Compound, Space group, Method, Remark, Result, expt.
rhombohedral Ti₂Te₃, "R3̄c, #167", r2SCAN+rVV10, -, magnetic moment 0.40 μ_B/atom, -
tetragonal MgNiAl₅, "P4/mmm, #123", DFT (r2SCAN), -, volume 16.1 Å³ per atom, -
trigonal CaHfO, "P3m1, #156", DFT (r2SCAN), the magnetic order is undecided, magnetic moment 0.00 μ_B/atom, -
monoclinic Mg₅Si, "P2₁/m, #11", DFT (r2SCAN), -, volume 22.5 Å³ per atom, -
Ti₃CdC₂ MAX phase, -, DFT (r2SCAN), -, compression modulus 148 GPa, -
tetragonal Ti₅SiSb₂, "I4/mcm, #140", DFT (r2SCAN), -, compression modulus 131 GPa, -
tetragonal ZrVZn, "P4̄m2, #115", DFT (r2SCAN), -, magnetic moment 0.00 μ_B/atom, -
tetragonal Co₄Ni(3 1 2) surface, "I4/m, #87", DFT (r2SCAN), -, surface energy 2.62 J m-2, -
CoGaGeO5, Cc, r2SCAN+U, -, crystal density 6.34 g/cm^3; energy above the convex hull of competing phases 55 meV/atom, -
monoclinic NaCu₂F₆, "C2/m, #12", DFT (r2SCAN), -, enthalpy of formation -2.06 eV per atom, -
tetragonal titanium disilicide, "I4/mmm, #139", DFT (r2SCAN), -, volume 14.1 Å³ per atom, TiSi2 (Fddd): volume 14.14 Å³/atom (diffraction)
tetragonal ordered KPt₂Ga₀.₅Al₀.₅, "I4̄, #82", DFT (r2SCAN), -, enthalpy of formation -0.09 eV per atom, -
hexagonal MgVMo₃N₆(0001) surface, "P6₃22, #182", DFT (PBEsol), -, surface energy 2.11 J m-2, -
trigonal HgNiSe₂, "P3̄m1, #164", r2SCAN+rVV10, -, magnetic moment 0.00 μ_B/atom, -
LiMn2Ga, Fm-3m, DFT (r2SCAN), -, compression modulus 71 GPa, -
cubic Rh₃₂Be₁₅Si₁₇, "Im3̄m, #229", DFT (r2SCAN), -, volume 11.6 Å³ per atom, -
Sr2Ge2Si, C2/c, DFT (r2SCAN), -, enthalpy of formation -0.59 eV per atom, -
tetragonal LiGa₂AsSe₂, "I4̄m2, #119", hybrid DFT (HSE06), -, calculated direct gap Eg^dir 1.80 eV, -
monoclinic K₈CaSc₆GeS₁₆, "P2/m, #10", r2SCANh, -, calculated Eg 1.60 eV, -
hexagonal Ti₄VMoC₃N₃, "P6₃mc, #186", the RPA on the bulk modulus (on r2SCAN's orbitals), -, B0 (RPA) 304 GPa, -
orthorhombic CuSc₃O₆, "Ibca, #73", DFT (r2SCAN), -, magnetic moment 0.00 μ_B/atom, -
cubic potassium hexafluoroniobate, "Fm3̄m, #225", DFT (r2SCAN), -, volume 23.6 Å³ per atom, KNbF6 (P-4c2): volume 16.85 Å³/atom (diffraction)
triclinic Sr₁₁Ru₁₀O₃₃, "P1̄, #2", DFT (r2SCAN), -, crystal density 6.19 g/cm^3; energy above the convex hull of competing phases 18 meV/atom; cohesion energy 5.32 eV per atom, -
tetragonal NaPdZn, "P4/nmm, #129", DFT (r2SCAN), -, enthalpy of formation -0.37 eV per atom, -